Calculated properties

[hybrid DFT (HSE06)] V16Si7CO56 in R-3: theoretical E_gap = 3.52 eV
[DFT (r2SCAN)] LiMgBO3 in C2/c, (001) surface: IP = 6.42 eV
[DFT (r2SCAN)] In11Sb3O24 in P1: formation energy = -1.77 eV per atom
[DFT (r2SCAN)] double perovskite IrMgGd2O6: maximum local moment m_max = 6.86 μ_B, magnetic polarization J = 1.30 T, FM stabilisation energy against the most favourable competing order = -5 meV per magnetic atom
[r2SCAN+rVV10] BeMgSi2P4 in I-4: V/N = 18.7 Å^3/atom
[DFT (r2SCAN)] Nb2Li8O9 in P-1: self-trapped hole level depth = 2.40 eV, self-trapped hole (STH) binding energy = 0.841 eV
[DFT (r2SCAN)] chalcopyrite GaCuTe2, (110) slab: adsorption energy of the undissociated CH4 molecule with the r²SCAN meta-GGA = -0.08 eV
[DFT (r2SCAN)] Ir2NiBa in R3m: V/N = 22.6 Å^3/atom
[DFT (r2SCAN)] Au8Ta in Immm, spin-paired calculation: formation energy = 0.02 eV per atom
[r2SCAN+rVV10] PuI3 in Cmcm: formation energy = -1.42 eV per atom; vs experiment: formation enthalpy -130 kcal/mol, or -1.41 eV/atom (298 K)
[DFT (r2SCAN)] Al5Pd6 in Immm: K_0 = 152 GPa
[DFT (r2SCAN)] Ag4TeSe in P21, (101) surface: IP = 5.38 eV
[hybrid DFT (HSE06)] Ga2Te3 in Cc: theoretical minimum direct band gap = 1.54 eV, theoretical electronic band gap E_g with SOC included = 1.15 eV; vs experiment: Ga2Te3 (F-43m): band gap 1.3 eV
[DFT (r2SCAN)] skutterudite RuSb3 (remark: the magnetic order is undecided): maximum local moment m_max = 0.08 μ_B, magnetic polarization J = 0.02 T, magnitude of the spin polarisation of the Fermi-level density of states = 3 %, FM stabilisation energy against the most favourable competing order = 0.0 meV per magnetic atom
[r2SCAN+U+rVV10] WTi2O6 in P-31m: density ρ = 6.54 g/cm³, decomposition energy (negative if stable) = 52 meV atom⁻¹
[DFT (r2SCAN)] Ir8Fe3 in C2/m, (112) slab: work function φ = 5.02 eV
[DFT (r2SCAN)] CuNiSe2 in P-1: density ρ = 6.47 g/cm³, decomposition energy (negative if stable) = 33 meV atom⁻¹, E_coh = 3.66 eV per atom, total density of states (TDOS) at E_F = 0.36 per eV per atom
[DFT (r2SCAN)] FeTbSi2 in P2_1/m: K_0 = 105 GPa
[r2SCAN+U] CrGeO4 in Cmmm: maximum local moment m_max = 1.91 μ_B, magnetic polarization J = 0.41 T, magnitude of the spin polarisation of the Fermi-level density of states = 100 %, FM stabilisation energy against the most favourable competing order = 23 meV per magnetic atom
[DFT (r2SCAN)] W in Im-3m: shear modulus G = 162 GPa, Young's modulus of elasticity = 416 GPa; vs experiment: shear modulus 160.2 GPa (295 K, Voigt-Reuss-Hill average of ultrasonic elastic constants), Young's modulus 406 GPa (bcc, 298 K)
[r2SCAN+rVV10] HgAg4Ge2S7 in Cc, (100) slab: surface formation energy = 0.44 J/m2
[r2SCAN+rVV10] Li2SnSiS4 in I-42m: formation energy = -1.01 eV per atom
[DFT (r2SCAN)] hcp Ni in P6_3/mmc, (0001) slab: work function φ = 4.93 eV; vs experiment: Ni (phase not stated): work function 5.15 eV (clean surface in vacuum)
[DD-r2SCANH with spin-orbit coupling] Li3AsO4 in Pmn2_1: theoretical E_gap = 8.84 eV
[DFT (r2SCAN)] SnTi3Y4O14 in R-3m: theoretical E_gap = 3.51 eV
[DFT (r2SCAN)] ZrPd24Sr7O32 in Im-3, (110) slab: surface formation energy = 1.56 J/m2
[r2SCAN+rVV10] ordered Hg0.5Cd0.5Se in I-42d: net spin moment = 0.00 Bohr magnetons per atom
[DFT (r2SCAN)] Ni3Fe4 in I4/mmm: K_0 = 188 GPa
[r2SCAN+rVV10] T2-MgAl2C2 in P-3m1: shear modulus G = 103 GPa, Young's modulus of elasticity = 249 GPa
[hybrid DFT (HSE06)] BaZnSiO4 in P63: formation energy = -2.67 eV per atom
[DFT (r2SCAN)] ZnP in Pbca: net spin moment = 0.00 Bohr magnetons per atom
[DFT (r2SCAN)] SnTi4Sb in I4mm, (001) slab (remark: on the second side of (001), O next to Ti, H to Sn and Ti): r²SCAN barrier height ΔE‡ for dissociating adsorbed H2O = 0.92 eV, r2SCAN H2O(g) dissociative chemisorption barrier = 0.11 eV, transition-state (TS) energy for H2O splitting at the r2SCAN level = 0.111 eV